Calculated properties

Crystal; Space group; Method; Formation enthalpy [eV per atom]; lab value
CsTbCdSe3; Cmcm; revPBE+D3; -1.35; -
matlockite-type SrClF; -; optB86b-vdW; -3.50; -
YNiAl2; Cmcm; RPBE; -0.64; -
Bi2O2Se; I4/mmm; PBEsol; -1.02; formation enthalpy = -438 kJ/mol (give or take 0.035, at 298 K, from decomposition pressures)
pyrophanite (MnTiO3); R-3; r²SCAN; -2.82; formation enthalpy = -1359 kJ/mol (298 K, Kubaschewski's thermochemical tables)
V6O13; C2/m; rVV10; -2.53; formation enthalpy = -1062 kcal/mol (298 K)
β-MgMoO4; C2/m; vdW-DF2; -2.70; formation enthalpy = -335.5 kcal/mol (298 K)
Ag7PbP3S12; P21/c; vdW-DF3-opt2; -0.23; -